DFT results

Within r2SCAN+rVV10, Ag2PbO2 (space group C2/c, #15) is found to have a V/N of 17.1 Å^3/atom. Experimentally, it has a volume of 17.34 Å³/atom (diffraction).

Within r2SCAN meta-GGA, Ba3MnSe4 (space group I-43m, #217) is found to have a mass density of 5.37 g/cc, an energy above the convex hull of competing phases of 155 meV per atom and a cohesive energy E_c of 4.32 eV atom⁻¹.